Simulation summary

* L10 FeNi [P4/mmm], shear strain of +2.4% between the [001] and [100] directions: r2SCAN meta-GGA DOS within ~0.2 eV of E_F 0.627 states/eV per atom, avg. Fermi velocity v_F 4.889 10⁵ m/s, electron spin polarization in an energy window around E_F -53.04 %, maximum site-projected spin moment 2.964 Bohr magnetons, elastic strain energy 2.302 meV/atom, shear stress σ_s 2.822 GPa; vs lab value: unstrained FeNi (alloy, Fm-3m): ordered moment = 2.6 μB (for Fe, neutron diffuse scattering)
* Sc4NSe3 [Cmmm]: r2SCAN meta-GGA mass density 4.949 g/cm3, mean nearest-neighbor separation 2.457 Å, cell parameter a 7.542 Å, unit-cell edge length b 10.55 Å, cell parameter along the c axis 3.632 Å, mean bond length between the N site and its 6 nearest neighbours 2.333 Å